DFT results

## Ga2GeO5 [Pnnm]
r2SCAN meta-GGA results
volume per atom: 12.3 Å³/atom

## TiAl2Ge [I4/mmm]
DFT-LDA results
volume per atom: 14.9 Å³/atom

## BaCoS2 [P21/m]
r2SCAN meta-GGA results
volume per atom: 23.1 Å³/atom
expt.: BaCoS2 (Cmme): volume 23.35 Å³/atom (diffraction)

## tetragonal LiFeVO₄ [P4₃22]
r2SCAN+U results
volume per atom: 10.1 Å³/atom

## orthorhombic NaTiW₅Si₁₂N₂₄ [Pmm2]
r2SCAN+rVV10 results
volume per atom: 11.2 Å³/atom

## monoclinic Zr₂NbSi₂ [C2/m]
r2SCAN meta-GGA results
volume per atom: 18.3 Å³/atom

## La4Ga2O [I4/mmm]
r2SCAN+rVV10 results
volume per atom: 27.4 Å³/atom

## tetragonal Ba₂₇O₂₆(O₂) [I4/mmm]
r2SCAN meta-GGA results
volume per atom: 21.1 Å³/atom